[PBE] Li₂AgSn [No. 216]: volume per atom = 17.8 Å³ per atom [experimental value: volume 17.58 Å³/atom (diffraction)]